First-principles data

Compound, Symmetry, Case, Theory, Remark, Volume [Å³/atom], experimental value
CsCl-type CsBr, Pm-3m, on the r2SCAN+rVV10 structure, AFQMC, "in a supercell of 4 atoms, carried to the infinite crystal by the RPA", 38.1, -
OsAl2, No. 139, -, "PET-MAD (a learned potential that was trained on r2SCAN), at its own relaxed structure and not DFT's", -, 13.9, -
PdCrO2, R-3m, -, HSEsol, -, 10.8, -
zincblende copper monochloride, -, -, PBE, -, 20.0, volume = 19.90 Å³/atom (diffraction)
ZnB12O14(OH)10, P21/c, -, MS2, -, 9.0, "volume = 8.94 Å³/atom (296 K, diffraction)"
CaZnOS, P63mc, -, HSE06+D3, -, 16.8, -
Heusler Co2FeGe, -, -, HSE06, -, 11.7, -
chalcopyrite cadmium tin diarsenide, -, -, optB86b-vdW, -, 28.6, -
cubic Laves phase lanthanum dialuminide, No. 227, -, "PBEsol, at 300 K with vibrations, on the crystal relaxed again in that", -, 22.1, -
CaCl2-type calcium dibromide, -, -, optB88-vdW, -, 32.3, volume = 32.74 Å³/atom (diffraction)
D023 zirconium trialuminide, -, -, revPBE+D3, -, 16.5, volume = 17.34 Å³/atom (diffraction)
antimonic oxide (Sb2O5), No. 15, -, r2SCANh, -, 11.4, volume = 11.37 Å³/atom (diffraction)